First-principles data

Crystal & Space group & Method & Volume [Å³ per atom] & measured \\
\hline
La$_2$Zn$_5$Ge & Cmcm & r²SCAN & 20.4 & - \\
Sn$_2$SiSe$_4$ & Cm & r2SCAN+rVV10 & 29.5 & - \\
BaAgRu$_2$O$_8$ & C2/m & r²SCAN & 16.8 & - \\
Rb$_2$CoAuO$_4$ & Amm2 & r2SCAN+U & 20.7 & - \\
Y$_2$ScMg$_8$ & C2/m & r²SCAN & 24.5 & - \\
Sc$_3$Co$_2$Pt & P4/mmm & r²SCAN & 16.3 & - \\
Zr$_4$Ir$_2$In$_5$ & P2/m & r²SCAN & 21.3 & - \\
Mg$_3$Pd$_5$ & Pbam & r²SCAN & 15.4 & - \\
LaPt$_4$ZnAl$_2$ & R$\bar{3}$m & r²SCAN & 17.6 & - \\
Ni$_6$AgAl & P4/mmm & r²SCAN & 11.6 & - \\
PdAg4Au3 & C2/m & r²SCAN & 17.0 & - \\
BaMgGa$_3$ & I$\bar{4}$m2 & r²SCAN & 23.7 & - \\
HfZrAuZn & Amm2 & r²SCAN & 19.2 & - \\
Ti$_2$Mn$_3$Ge & R$\bar{3}$m & r²SCAN & 14.2 & - \\
Li$_4$Sr$_3$Ge$_2$N$_6$ & C2/m & r²SCAN & 12.9 & volume = 12.94 Å³/atom (diffraction) \\
Sc$_2$Pt$_7$Al$_{12}$ & P$\bar{6}$ & r²SCAN & 16.3 & - \\
Li₃Dy₂ErSe₆ & #12 & r²SCAN & 22.9 & - \\
Sc$_3$SiC$_3$ & Cmcm & r²SCAN & 13.3 & - \\
Y$_4$CS & P2/m & r²SCAN & 24.8 & - \\
La3Mg3IrAu2 & P-62m & r²SCAN & 24.6 & - \\
InNb$_6$S$_8$ & P$\bar{3}$ & r²SCAN & 18.3 & - \\
ScTi$_3$C$_2$S$_2$ & P3m1 & r²SCAN & 13.1 & - \\
Mn(NH3)2Cl2 & C2/m & r2SCAN+U+rVV10 & 11.3 & - \\
CH$_7$ClCuN$_2$O$_6$ & Pnma & r2SCAN+rVV10 & 9.5 & volume = 10.00 Å³/atom (150 K, diffraction) \\
Cs2BaCu2F7 & I4/mmm & r²SCAN & 17.1 & - \\
BaAu$_4$In$_2$Al & R$\bar{3}$m & r²SCAN & 23.1 & - \\
Nb$_2$FeB$_2$ & P4/mbm & r²SCAN & 11.4 & - \\
Y2CuAgSn2 & Pm & r²SCAN & 23.8 & - \\
RbCaTiBr$_6$ & C2/c & r2SCAN+U+rVV10 & 35.5 & - \\
Sc$_6$Ga$_2$ON & Fm$\bar{3}$m & r²SCAN & 16.5 & - \\
DyHoMgS4 & Imma & r²SCAN & 24.5 & - \\
BaSrPH & Amm2 & r2SCAN+rVV10 & 27.2 & - \\